Calculated properties

Task: estimate the LDA result for Sn2GeSb6S3Te9 in Cm, no. 8 (remark: doubtful: it includes the strain energy of another functional's geometry).
Answer: energy of formation -0.19 eV/atom

Q: What does r2SCAN give for the (11-20) surface of HgGeSb2 in R3m (4.5 Å film)?
A: The electron affinity is 4.44 eV.

Task: estimate the LDA result for the (11-20) In5P4As surface in R3m, no. 160 (6.4 Å slab).
Answer: electron affinity 4.67 eV

Q: What does r²SCAN+D3(BJ) give for WMoSSe3 in Cm, no. 8?
A: The volume is 19.9 Å³/atom.

Task: estimate the PBEsol result for the (100) YAlSi surface in Cmcm, no. 63 (8.0 Å slab).
Answer: density of states within about 0.2 eV of the Fermi level 0.477 states/eV per atom

Q: What does r²SCAN+D3(BJ) give for a sheet of InGaSe2 in P63mc (2 layers) (remark: doubtful)?
A: The ionization energy is 6.08 eV.

Q: What does PBE give for a neutral oxygen interstitial in thortveitite-type Y2Si2O7 (cell size N_atoms = 33)?
A: The largest shift of a host atom is 0.462 Å.

Q: What does PET-OMAD-S (machine-learned potential) give for the (001) surface of Ti3Sn in Cmcm (4.7 Å film)?
A: The surface energy is 1.56 J/m2.

Task: estimate the PBEsol result for the (100) orthorhombic Ag3Sn surface (7.1 Å slab) (remark: doubtful: the k-mesh, or the interpolation on it, may be too coarse).
Answer: density of states within about 0.2 eV of the Fermi level 0.304 states/eV per atom

Task: estimate the PBE result for the neutral carbon vacancy in ScNbC2 in R-3m, no. 166 (-0.5% biaxial strain in the (0001) plane (cubic {111}), 28-atom supercell).
Answer: density of states within about 0.4 eV of the Fermi level 0.241 states/eV per atom

Task: estimate the r²SCAN+rVV10 result for the neutral nitrogen vacancy (next to 1 Al and 3 Sc) in ScAl2N3 in P63mc, no. 186 (cell size N_atoms = 48).
Answer: net spin moment of the cell 1 μB and largest spin moment on one atom 0.079 μB

Task: estimate the PBE result for a (11-20)-oriented film of ScAlN2 (thickness ≈ 9 Å, indexed as {110} in the underlying cubic cell, Ga substituted for the outermost Al).
Answer: ionization energy 3.86 eV

Q: What does PBE give for Ru2CoCuAl2 in Cmmm, no. 65?
A: The volume is 12.9 Å³/atom.

Task: estimate the optB88-vdW result for the (11-20) Sc3InN4 surface in R-3m, no. 166 (4.9 Å slab).
Answer: computed band gap 0.00 eV

Task: estimate the PBE result for the neutral lead vacancy in PtHg2GaPb2 in R-3m, no. 166 (cell size N_atoms = 24).
Answer: density of states within about 0.4 eV of the Fermi level 0.426 states/eV per atom

Q: What does PBEsol give for InGa5Al2P8 in I-4, no. 82?
A: The energy of formation is -0.42 eV/atom.

Task: estimate the PW91 result for the (100) Ga2Al3Sb5 surface in C2, no. 5 (4.9 Å slab) (remark: doubtful).
Answer: work function 4.37 eV

Q: What does GFN1-xTB (tight binding) give for the neutral selenium vacancy (site 1 of 4) in TaNbW2Se8 in Pmm2, no. 25 (cell size N_atoms = 24)?
A: The density of states within about 0.4 eV of the Fermi level is 0.395 states/eV per atom.

Experimentally, WTe2 (6-layer polytype, Pmn21) has a band gap of 0.03 eV (film, doped, 2 layers, 10 K, ARPES).
Q: What does LDA give for a sheet of WTe2 in R3m (2 layers)?
A: The computed band gap is 0.92 eV.

Task: estimate the r²SCAN+rVV10 result for Nb2CSn MAX phase in P63/mmc, no. 194.
Answer: density of states within about 0.4 eV of the Fermi level 0.469 states/eV per atom

Task: estimate the PBEsol result for zinc incorporated on the copper sublattice in InCu3O2 in R-3m, no. 166 (site fraction 1/12).
Answer: density of states within about 0.4 eV of the Fermi level 0.179 states/eV per atom

Task: estimate the LDA result for the (11-20) Mg2PCl surface in P-6m2, no. 187 (11.2 Å slab).
Answer: ionization energy 5.16 eV

Task: estimate the LDA result for HfPt2Se6 in C2/m, no. 12 (remark: doubtful: it includes the strain energy of another functional's geometry).
Answer: energy of formation -0.66 eV/atom

Q: What does PBEsol give for the (11-20) PbSnSSe surface in R3m, no. 160 (4.2 Å slab)?
A: The electron affinity is 3.39 eV.

Task: estimate the PBEsol result for the (110) HfZrCN surface in P4/mmm, no. 123 (9.2 Å slab).
Answer: surface energy 1.64 J/m2

Q: What does AM05 give for SnPbGe2 in Pm (remark: doubtful: it includes the strain energy of another functional's geometry)?
A: The energy of formation is 0.19 eV/atom.

Q: What does optB88-vdW give for a sheet of W3S4Se2 in Cm (1 layer) (remark: doubtful)?
A: The electron affinity is 3.68 eV.

Q: What does LDA give for the neutral nitrogen vacancy (next to 3 Sn and 1 Zr) in Zr3Sn3N8 in R-3m, no. 166 (cell size N_atoms = 28)?
A: The computed widest gap near the Fermi level is 0.607 eV and the computed gap between filled and empty levels is 0.000 eV.

Task: estimate the r²SCAN+rVV10 result for SnPb2Si3Ge6 in P31m, no. 157.
Answer: computed gap between filled and empty levels 0.000 eV

Task: estimate the PBE result for the (001) FePdSi2 surface in P21, no. 4 (14.0 Å slab) (remark: doubtful).
Answer: work function 4.61 eV

Q: What does PBEsol give for Sc9Al6CN14 in C2/m, no. 12?
A: The lattice constant a is 10.18 Å, the lattice constant b is 9.209 Å and the lattice constant c is 7.472 Å.

Task: estimate the PBE result for a neutral oxygen interstitial in HfTiO4 in P-421m, no. 113 (cell size N_atoms = 24).
Answer: largest shift of a host atom 0.943 Å